Computed values

BeS (P42/mnm)
functional: DFT-PBEsol
volume: 14.8 Å3/atom

Nb2 Ni1 Pt1 (#123)
functional: hybrid DFT (HSE06)
calculated band-gap energy: 0.00 eV

In2Al2PAs3 (R3m)
functional: DFT (LDA)
calculated E_g (direct): 0.710 eV

Zr4C5 (I4/m)
functional: DFT-PBEsol
volume: 14.0 Å3/atom

chalcopyrite zinc tin diarsenide (#122)
functional: HISS
volume: 25.0 Å3/atom
measured: volume 25.04 Å³/atom (diffraction)

Ir1 Rh5 W2 (#38)
functional: DFT-PBEsol
density of states within about 0.4 eV of the Fermi energy: 0.682 states/eV per atom
Hill-averaged shear modulus G_H: 167.5 GPa
Hill-averaged Young's modulus: 430.2 GPa
max. Γ phonon freq. (computed cell): 250.5 cm^-1
enthalpy of mixing ΔH_mix from the P63/mmc end members WIr₃ and WRh₃: -5.742 meV per atom
ν (Hill average): 0.284

Hf₂AlC MAX phase (#194)
functional: hybrid DFT (HSE06)
density of states within about 0.2 eV of the Fermi energy: 0.234 states/eV per atom
Hill-averaged shear modulus G_H: 117.6 GPa
Hill-averaged Young's modulus: 277.4 GPa
C11: 317.0 GPa
C12: 63.15 GPa
C13: 65.82 GPa

BaO2 (Immm)
functional: hybrid DFT (HSE06)
calculated E_g (direct): 4.002 eV